DFT results

Au2SiSe3 in Cc; DFT-HSE06 (remark: doubtful: it includes the strain energy of another functional's geometry); E_f -0.21 eV atom⁻¹
Cu2 Mg1 S1 Se3 Si1 in P1, ordered, space group P1, 50% unlike pairs; HSEsol; computed VBM–CBM gap 1.95 eV
ordered Cu₂SnTe₂.₅S₀.₅ in Cm; SCAN+rVV10 (remark: doubtful: it includes the strain energy of another functional's geometry); E_f -0.06 eV atom⁻¹
HfV3Mo2Ge4 in Amm2; DFT-r2SCAN; ρ 8.902 g cm⁻³; mean NN distance 2.524 Å; a 3.443 Å; unit-cell parameter b 9.270 Å; c-axis lattice parameter 9.512 Å; ⟨dNN⟩ (V site, 6-fold coordination) 2.581 Å
Hf1 Mg3 Zr2 in I4/mmm, ε_biax = -1% in the (110) plane; DFT-r2SCAN; a 4.962 Å; c-axis lattice parameter 20.86 Å; ρ 5.614 g cm⁻³; mean NN distance 3.018 Å; d_min(Mg–first shell) 3.014 Å; first-shell Mg bond distance (max.) 3.038 Å
Ag2 Ga1 Sb1 Se4 in Ama2; DFT-HSE06; computed VBM–CBM gap 0.31 eV
Al2 N2 Nb1 Zr3 in P3m1; rSCAN (remark: doubtful: it includes the strain energy of another functional's geometry); E_f -1.12 eV atom⁻¹
C₂₆H₁₆O₂ in P2₁/c; r2SCAN+D3(BJ); a 17.63 Å; unit-cell parameter b 7.358 Å; c-axis lattice parameter 6.571 Å; ρ 1.420 g cm⁻³; mean NN distance 1.164 Å; β (conventional cell) 98.44 ° [measured: a = 17.914, b = 7.661, c = 6.658 Å (single crystal, 296 K, single-crystal X-ray diffraction, on the paper's own axes)]